crystal, symmetry, case, method, remark, result, experiment
BeHg₃S₃Se, #160, -, PBEsol, -, enthalpy of formation -0.28 eV per atom, -
Al₄PAs₂Sb, #160, -, GFN1-xTB (tight binding), -, volume per atom 22.3 Å³ per atom, -
HfTi₂SiO₈, #25, -, MACE-MPA-0 (machine-learned potential), -, enthalpy of formation -3.15 eV per atom, -
hexagonal close-packed Pb, -, -, PBE, -, density ρ 10.83 g/cm³; mean nearest-neighbour (NN) spacing 3.537 Å; unit cell dimension a 3.537 Å; c lattice constant 5.865 Å; ⟨d⟩ from the Pb site to its 12 NNs 3.555 Å, "a = 3.48, c = 5.59 Å (diffraction); Pb (Fm-3m): density 11340 kg/m³ (sheet)"
Li₂CuSb, #216, "(001) in-plane biaxial strain of +2%, no out-of-plane cell relaxation", PET-MAD-S 1.6+D3(BJ) (machine-learned potential), without LO-TO splitting, highest Γ-point phonon frequency 350 cm^-1, -
Nb₃MoN₄, #25, under uniaxial strain of +4.5% in the [010] direction, r²SCAN, -, volume per atom 11.0 Å³ per atom, -
zinc-blende InP, #216, under uniaxial strain of +0.75% in the [110] direction, Vashishta (force field), -, total energy per atom referenced to zero strain 0.366 meV atom⁻¹; uniaxial stress σ (positive in tension) 0.619 GPa, -
SnGa₄Se₇, #7, -, HSE06@PBE, -, calculated direct band gap 2.583 eV, band gap 2.55 eV
Y2Cl3, C2/m, +2.4% biaxial strain in the (001) plane, AM05, doubtful, reciprocal of the direction-averaged inverse hole effective mass 3.038 m₀, -
KLuHf₂Se₆, #38, -, PBE, doubtful: the gap is so narrow that the bands may be inverted, reciprocal of the direction-averaged inverse hole effective mass 0.752 m₀, -
GeSiCSn, #25, 16 GPa, rev-vdW-DF2, -, mean density of states in a window of roughly ±0.2 eV centred on EF 0.226 states/eV per atom; average electron speed at the Fermi level 9.293 10⁵ m/s, -
Cs₂SeBrF₆, #225, -, r²SCAN, -, calculated energy gap 0.00 eV, -